Simulation summary

- InGa3Al2N6 (#156), neutral vacancy on the gallium sublattice (V(Ga)) (site 2 of 3), 36-site supercell: PBE average outward breathing displacement of the defect's nearest neighbours 0.249 Å, maximum host-atom displacement 0.266 Å
- rhombohedral chromic chloride (#148), isolated sheet, 2-layer slab: r2SCAN+rVV10 harmonic average of the effective mass of holes over crystal directions 2.588 mₑ, max. atomic spin moment ms 2.955 μ_B
- HfMoN2 (11-20) surface (#187), 8.9 Å slab: PBE avg. NN distance rNN 2.124 Å, distance between the top and bottom atomic planes of the slab 7.587 Å, smallest interatomic separation 2.019 Å
- CdZnSSe (#156), neutral selenium-on-sulfur antisite defect (Se(S)), supercell size: 36 atoms, reference: pure elements: r2SCAN (remark: doubtful: it includes the strain energy of another functional's geometry) defect formation energy 0.01 eV
- Mg2ZnO3 (001) surface (#12), 11.3 Å slab: vdW-DF-C09 E_vac − E_CBM 3.41 eV
- SnSi2Ge3 (#156), neutral silicon-on-germanium antisite defect (Si(Ge)) (next to 4 Si), 24-site supercell: r2SCAN average outward breathing displacement of the defect's nearest neighbours -0.033 Å, maximum host-atom displacement 0.038 Å
- thortveitite-type indium pyrosilicate (110) surface, 5.2 Å slab: PBE E_vac − E_CBM 5.30 eV
- gold (Au) (#225), (111) facet, 7.2 Å slab: PBE surface energy 0.70 J/m^2 [measured: Au (Fm-3m): mean surface energy = 1.41 J/m² (near melting point)]
- Ge2SeTe (010) surface (#8), 10.1 Å slab: HSE06@PBE theoretical bandgap 1.17 eV
- NiFe (#187): PET-OMat-S (machine-learned potential) cell volume per atom 10.4 Å³ per atom [measured: NiFe (P4/mmm): volume = 11.49 Å³/atom (diffraction)]
- CuAu-ordered AlGaAs2: PBEsol cell volume per atom 23.0 Å³ per atom
- CsRb (110) surface (#221), 8.1 Å slab: LDA vacuum work function 0.95 eV
- Bi5SbSeTe8 (#1), neutral selenium-on-tellurium antisite defect (Se(Te)) (site 6 of 8), 30-site supercell: HSE06@PBE theoretical largest energy gap near the Fermi level 0.497 eV, theoretical energy separation between the highest filled and lowest empty states 0.497 eV
- Ni2GeSi (001) surface (#11), 11.3 Å slab: PET-OMat-S (machine-learned potential) surface energy 1.25 J/m^2
- MoSi (#198): r2SCAN electronic DOS in a window of about ±0.4 eV centered on the Fermi energy 0.609 states/eV per atom
- Si8Ge3C5 (#119): PBEsol cell volume per atom 13.7 Å³ per atom
- TiNbInC (11-20) surface (#187), 7.9 Å slab: r2SCAN theoretical bandgap 0.00 eV
- γ-CuBr (F-43m), (110) surface, 4.0 Å film: RPBE theoretical minimum vertical band gap 2.098 eV [measured: bulk CuBr (cubic (Td), F-43m): band gap = 3.08 eV (single crystal, direct)]
- W2S3Se (#8), isolated sheet, 1L: HSE06@PBE theoretical bandgap 2.37 eV
- TaAg4W3 (#229): PBE electronic DOS in a window of about ±0.4 eV centered on the Fermi energy 1.081 states/eV per atom
- monostrontium ruthenate (SrRuO3) (#74), nitrogen-for-oxygen substitution (N(O)) (5-fold site), 1-in-18 replacement: r2SCAN electronic DOS in a window of about ±0.4 eV centered on the Fermi energy 0.293 states/eV per atom, near-EF spin polarization -74.58 %, total magnetization of the cell 9 μ_B, max. atomic spin moment ms 1.151 μ_B
- Cu2InGaO4 (#187), neutral copper-on-indium antisite defect (Cu(In)), 48-site supercell: PBE average outward breathing displacement of the defect's nearest neighbours -0.098 Å, maximum host-atom displacement 0.108 Å
- MgZn2O3 (010) surface (#44), 19.6 Å slab: HSE06@PBE E_vac − E_CBM 4.46 eV
- Sn2SiGeO8 (Immm): LDA theoretical bandgap 1.41 eV
- In4GaAlN6 (#156), neutral vacancy on the indium sublattice (V(In)) (site 3 of 4), 36-site supercell: PBEsol average outward breathing displacement of the defect's nearest neighbours 0.099 Å, maximum host-atom displacement 0.168 Å
- FeB-type titanium monosilicide (010) surface, 5.4 Å slab: PBEsol electronic DOS in a window of about ±0.2 eV centered on the Fermi energy 0.618 states/eV per atom
- Al5PAs3Sb (11-20) surface (#160), 4.0 Å slab: revTPSS (remark: doubtful: it includes the strain energy of another functional's geometry) surface energy 0.57 J/m^2
- Li2TaNbO6 (#146), neutral vacancy on the oxygen sublattice (V(O)) (site 1 of 2), supercell size: 40 atoms, reference: pure elements: PBEsol defect formation energy 6.35 eV
- Ga2CS (R3m), neutral Ga vacancy (4-fold site), 28-atom cell: PBE+D3(BJ) (remark: doubtful: the moment doesn't fit the electron count, so bands are partly filled on this k-mesh) total magnetization of the cell 0.806 μ_B, max. atomic spin moment ms 0.810 μ_B
- KNaTe (Pnma), (001) surface, 18.8 Å film: MS2 (remark: doubtful: it includes the strain energy of another functional's geometry) surface energy 0.30 J/m^2
- CdZnSe2 (R3m), (11-20) surface, 8.1 Å film: PBE+D3(BJ) ionization potential 5.65 eV
- cubic cesium hexaiodozirconate (111) surface, 6.7 Å slab: HSE06@PBE E_vac − E_CBM 3.05 eV